formula; space group; system; functional; remark; result; experimental value
YAu2Si2; I4/mmm, #139; -; PET-MAD-S 1.6 (machine-learned potential); -; minimum optical phonon frequency ω_min at the Γ point (imaginary modes negative) 36.86 cm^-1; -
BaMo2O4; Imma, #74; -; r2SCAN meta-GGA; doubtful; hole effective mass (harmonic mean over directions) 1.892 m₀; -
α-zinc diphosphide; -; -1.5% uniaxial strain parallel to [001]; GGA-PBEsol; -; static k value 11.1; unstrained ZnP2 (P21/c): static permittivity = 9.1 (along a)
Sr2AuP; Fm-3m, #225; -; GGA-PBEsol; -; bulk elastic modulus 51 GPa; -
NaCaBN2; I-4m2, #119; -; GGA-PBEsol; -; static k value 5.7; -
PbSc2RuO6; R3, #146; -; MACE-MPA-0 (machine-learned potential); -; formation energy -2.31 eV atom⁻¹; -
NbPt3; P4/mmm; on the lattice of MoPt3; GGA-PBEsol; -; "basal-plane ρλ 5.128 10⁻¹⁶ Ω m²; c-axis resistivity–mean free path product 11.42 10⁻¹⁶ Ω m²"; -
ScMoSnN; P6_3mc, #186; -; MACE-MPA-0 (machine-learned potential); -; formation energy -0.71 eV atom⁻¹; -